Computed values

We ran MACE-MPA-0 (machine-learned potential) on In3GaAl2N6 (Cm) and found that its bulk modulus K is 135 GPa. We ran LDA on La2Ag4PbGa (R-3m) and found that its E_form is -0.31 eV atom⁻¹. Experimentally, GaS (P63/mmc) has a volume of 21.57 Å³/atom (diffraction). We ran PET-MAD-S 1.6+D3(BJ) (machine-learned potential) on GaS (P63mc) and found that its mean atomic volume is 21.4 A^3/atom. When ordered Al0.25Ga0.75Sb (P-43m) is calculated with PBE (remark: doubtful: the gap is so narrow that the bands may be crossed or inverted), the computed lowest direct band-gap energy E_dir is 0.048 eV. We ran PBE on HfSiO4 (F-43m) (-1.5% biaxial strain in the (001) plane) and found that its energy relative to the unstrained structure is 2.568 meV per atom and its mean in-plane normal stress in the tension-positive convention is -1.128 GPa. When In2Ga3P5 (R3m) is calculated with GFN1-xTB (tight binding), the G_Hill is 33.23 GPa, the polycrystalline Young's modulus (Hill) is 86.21 GPa, the C11 is 117.5 GPa, the C12 is 46.22 GPa, the C13 is 43.09 GPa and the C33 is 138.4 GPa. We ran LDA on PbBr2 (Cmce) (+3% biaxial strain in the (001) plane, other dimensions held) (remark: without LO-TO splitting) and found that its highest phonon wavenumber at q = 0 (without LO–TO splitting) is 142 cm^-1. When TaReMo2P4 (Pmm2) (-1% biaxial strain in the (001) plane) is calculated with PBE, the unit-cell parameter a is 3.166 Å, the b-axis lattice constant is 3.222 Å, the unit-cell edge length c is 11.47 Å, the calculated density is 9.691 g/cm3, the mean NN distance is 2.457 Å and the shortest P–neighbor distance in the first coordination shell is 2.449 Å. When CrB (Cmcm) (+2% uniaxial strain along [010]) is calculated with r2SCAN, the longest B bond length in the first coordination shell is 1.772 Å and the mean lateral strain ε_lat is -0.437 %. When Na3SbS4 (I-43m) (+2.25% shear strain between [001] and [110]) is calculated with PBEsol (remark: without LO-TO splitting), the highest phonon wavenumber at q = 0 (without LO–TO splitting) is 372 cm^-1. When CuIn2GeO6 (P-6m2) (+3% biaxial strain in the (11-20) plane) is calculated with r2SCAN, the computed energy band gap is 0.00 eV. When Cd3Ga5 (Pmm2) is calculated with revPBE+D3, the mean density of states in a window of roughly ±0.2 eV centred on EF is 0.354 states/eV per atom.